DFT results

formula  space group  case  functional  remark  calculated band gap E$_{g}$ [eV]  expt.
NaPt$_{2}$Te$_{3}$  R$\bar{3}$m  -  r2SCAN0  -  1.48  -
Mg4SSeTe2  Amm2  -  hybrid DFT (HSE06)  -  2.67  -
BrCl  Cmcm  +1% biaxial strain in the (100) plane, other dimensions held  LDA (VWN)  -  1.73  -
InAlPBi  P2221  on the lattice of InAlPSb  HSEsol  -  0.28  -
Ca$_{2}$AgY  P4mm  on the lattice of Ca2MgY  HISS+SOC  -  0.00  -
AgZnSbO$_{4}$  I$\bar{4}$  -  hybrid DFT (HSE06)  -  1.95  -
CuScS$_{2}$  I$\bar{4}$2d  +3.38% shear strain between [001] and [110]  WC  -  1.09  unstrained CuScS2 (P3m1): band gap 2.05 eV (powder, diffuse reflection spectroscopy)
BeCdZn$_{2}$Te$_{4}$  Cm  -  hybrid DFT (HSE06)  -  2.23  -
LiSb3O4Cl2  Amm2  -  hybrid DFT (HSE06)  -  2.94  -
Ta3WCo2  Fmm2  -  r2SCAN+rVV10  -  0.00  -
K4SeSO6  P3m1, trigonal  under biaxial strain of -1% in the (0001) plane  HISS  -  6.44  -
Ag3AuTeSe  R3  +1.6% biaxial strain in the (0001) plane  DFT-LDA  -  0.15  -
CdZnSnSe$_{4}$  I$\bar{4}$  -1% biaxial strain in the (001) plane  DFT (PBEsol)  -  0.78  -
B11 TiAg  P4/nmm  +3.6% shear strain between [100] and [001]  HISS  -  0.00  -
Bi4Se2S  R-3m  -  HISS  -  0.00  -
MnFe7N2  I4/mmm  -  DFT-LDA  -  0.00  -
WRu$_{2}$Zn  Fm$\bar{3}$m  at 10 GPa  DFT (r2SCAN)  -  0.00  -
BaTa2P2  I4/mmm  on the lattice of BaV2P2  SOGGA11  -  0.00  -
GeSSe  Cc  -  PBE0  -  3.83  -
CuAu-ordered CuInS2  P-4m2  +0.5% biaxial strain in the (001) plane  hybrid DFT (HSE06)  -  1.17  unstrained CuInS2 (chalcopyrite): band gap 1.5 eV (direct, rounded value)
Na$_{2}$LiBi  P6$_{3}$/mmc  -  vdW-DF3-opt1  doubtful: so small a gap may close between the k-points  0.07  -
KNa$_{2}$As  Fm$\bar{3}$m  -  B3PW91  -  1.82  -
CsYSnCl$_{6}$  P312  -  DD-RSH-CAM  -  6.44  -
CuHg$_{2}$AlS$_{4}$  I$\bar{4}$2m  -  r2SCANh+SOC  -  1.28  -